{"formula": "BaSrTi2O6", "sg": "Fm-3m", "xc": "B3LYP", "calculated smallest direct gap [eV]": 3.634, "expt.": "BaSrTi2O6 (alloy, Pm-3m): smallest direct gap = 3.96 eV (film, optical transmittance)"}
{"formula": "GaAl4P5", "sg": "Cm", "case": "under biaxial strain of -1% in the (001) plane", "xc": "PBE0@PBE", "calculated smallest direct gap [eV]": 3.502}
{"formula": "SiGe", "sg": "P-6m2", "case": "-1.5% (10-10) biaxial strain, out-of-plane dimension fixed", "xc": "HSE06", "calculated smallest direct gap [eV]": 0.949}
{"formula": "MgPbO2", "sg": "Amm2", "case": "-1.5% biaxial strain in the (010) plane", "xc": "TPSS", "calculated smallest direct gap [eV]": 1.111}
{"formula": "SrSnS3", "sg": "Pnma", "case": "uniaxial strain ε = +1.5% along [100]", "xc": "PBE+D3(BJ)", "calculated smallest direct gap [eV]": 0.912}
{"formula": "GeSe", "sg": "P6_3mc", "xc": "HSE03", "calculated smallest direct gap [eV]": 1.542, "expt.": "GeSe (orthorhombic layered, Pnma): smallest direct gap = 1.21 eV (300 K, photoreflectance)"}
{"formula": "Ga2SeS", "sg": "P-6m2", "xc": "HSE06", "calculated smallest direct gap [eV]": 1.982}
{"formula": "Pb2SnTiO6", "sg": "P4mm", "case": "initial space group P4mm", "xc": "HSE06", "calculated smallest direct gap [eV]": 3.494}
{"formula": "SnTe", "sg": "Pnma", "xc": "rVV10", "remark": "doubtful", "calculated smallest direct gap [eV]": 0.557, "expt.": "SnTe (Fm-3m): band gap = 0.2 eV"}
{"formula": "ZrOS", "sg": "P3m1", "xc": "GW (G₀W₀@PBE)", "calculated smallest direct gap [eV]": 3.503}
{"formula": "BaSrHfZrO6", "sg": "F-43m", "xc": "PBE", "calculated smallest direct gap [eV]": 3.424}
{"formula": "rutile MnF2", "sg": "P4_2/mnm", "xc": "LDA", "calculated smallest direct gap [eV]": 1.793, "expt.": "band gap = 9.0 eV (rutile)"}
{"formula": "Rb2O", "sg": "R-3m", "xc": "PBE0", "calculated smallest direct gap [eV]": 2.154}
{"formula": "wurtzite GaN", "xc": "GW (G₀W₀@LDA)", "calculated smallest direct gap [eV]": 3.256, "expt.": "band gap = 3.39 eV (wurtzite, 298 K)"}
{"formula": "NaBeSb", "sg": "P6_3/mmc", "case": "-2.4% (0001) biaxial strain, out-of-plane dimension fixed", "xc": "HSE06@PBE", "calculated smallest direct gap [eV]": 2.132}
{"formula": "cubic AlSb", "case": "+3% [001] uniaxial strain, lateral dimensions fixed", "xc": "B3LYP", "calculated smallest direct gap [eV]": 2.596, "expt.": "unstrained AlSb (zincblende, F-43m): smallest direct gap = 2.22 eV (298 K, electroreflectance)"}
{"formula": "antifluorite Li2Te", "case": "uniaxial strain ε = -4.5% along [001]", "xc": "GLLB-SC", "calculated smallest direct gap [eV]": 5.038}
{"formula": "CdZnSeTe", "sg": "Pmm2", "xc": "PBE0", "calculated smallest direct gap [eV]": 1.987}
{"formula": "Ta2O5", "sg": "Cmmm", "case": "uniaxial strain ε = +0.8% along [010]", "xc": "PBE+rVV10L", "calculated smallest direct gap [eV]": 2.840, "expt.": "unstrained Ta2O5 (Amm2): band gap = 4.0 eV (powder, diffuse reflectance)"}
{"formula": "HfGeO4", "sg": "Cmmm", "case": "-2.4% biaxial strain in the (010) plane", "xc": "HSE06@PBE", "calculated smallest direct gap [eV]": 3.801}
{"formula": "AuAsO2", "sg": "R-3m", "xc": "HSE06", "calculated smallest direct gap [eV]": 2.663}
{"formula": "K4HgP2", "sg": "R-3m", "xc": "HSE06@PBE", "calculated smallest direct gap [eV]": 1.736}
{"formula": "WMoS4", "case": "2D form, +0.75% in-plane biaxial strain", "xc": "RPBE", "calculated smallest direct gap [eV]": 1.668}
{"formula": "Cd3S2Se", "sg": "Cm", "case": "under biaxial strain of -2.25% in the (100) plane", "xc": "PW91", "calculated smallest direct gap [eV]": 0.812}
{"formula": "Cd6ZnS7", "sg": "Cm", "case": "+3.38% shear strain between [100] and [010]", "xc": "PBE", "calculated smallest direct gap [eV]": 1.185}
{"formula": "Ni2In-type CaH2", "sg": "P63/mmc", "xc": "r2SCAN", "calculated smallest direct gap [eV]": 2.825}
{"formula": "Be2Zn3S4Se", "sg": "R3m", "case": "+2.4% uniaxial strain along [11-20], other dimensions held", "xc": "r2SCAN", "calculated smallest direct gap [eV]": 3.291}
{"formula": "Y2InN3", "sg": "P-3m1", "xc": "GW (G₀W₀@PBEsol)", "calculated smallest direct gap [eV]": 2.751}
{"formula": "MgPb3Se2Te2", "sg": "P3m1", "xc": "HSE06", "calculated smallest direct gap [eV]": 1.465}
{"formula": "In6Se7", "sg": "P21/m", "case": "at 3 GPa", "xc": "HSE06", "calculated smallest direct gap [eV]": 0.236, "expt.": "In6Se7 (P21/m) at ambient pressure: smallest direct gap = 0.77 eV (300 K, microthermoreflectance)"}
{"formula": "LaLuAl2O6", "sg": "P-3m1", "case": "under biaxial strain of +2.25% in the (11-20) plane", "xc": "mBJ", "calculated smallest direct gap [eV]": 4.620}
{"formula": "HfSSe", "sg": "P21/m", "case": "-0.8% uniaxial strain along [001]", "xc": "LDA", "calculated smallest direct gap [eV]": 0.504}